DFT results

trigonal intermetallic BaSrAg2Ga2 (space group P-3m1) | HSE06 | computed band gap 0.00 eV
β-TeO3, -0.8% (10-10) biaxial strain | HSE03 | computed band gap 2.81 eV [measured: unstrained TeO3 (VF3-type rhombohedral (phase I, beta-TeO3), R-3c): band gap 3.25 eV (powder)]
Ti4WCo5 (space group P4/mmm) | HSE06 | computed band gap 0.00 eV
SrGeCl6 (space group Fm-3m) | HISS | computed band gap 3.78 eV
orthorhombic barium strontium oxide BaSrO4 (space group Cmmm) | WC | computed band gap 2.49 eV
tetragonal KRbRuSe2Cl4 (space group I-4m2) | r²SCAN | computed band gap 0.34 eV
trigonal cesium lithium aluminum fluoride Cs2LiAlF6 (space group P-3m1) | DSH | computed band gap 13.34 eV
Ca2SiF8 (space group C2/m) | PBEsol+D3 | computed band gap 7.14 eV
tetragonal cesium molybdenum fluoride Cs2MoF5 (space group P4/mmm), -0.75% (001) biaxial strain | PBEsol+DMFT (remark: not the ground state) | computed band gap 2.62 eV
trigonal Zn4STe3 (space group P3m1) | HSE06 | computed band gap 1.40 eV
Sc4SSeTe4 (space group Pm) | HSE06+D3(BJ) | computed band gap 1.25 eV
Cd2Sn2As2BiSb (space group C2), at 1 GPa | HSE06 (remark: doubtful: the gap is so narrow that the bands may be crossed or inverted) | computed band gap 0.12 eV
hexagonal TaSiC2 (space group P6_3mc) | LDA | computed band gap 0.00 eV
Ga4NP2As (space group R3m), at 6 GPa | rev-vdW-DF2 | computed band gap 0.00 eV
BeMgCd2Te4 (space group P-42m), +0.8% biaxial strain in the (001) plane | DD-r²SCANH | computed band gap 2.72 eV
LiAgSe (space group Pmn21) | PBEsol | computed band gap 0.52 eV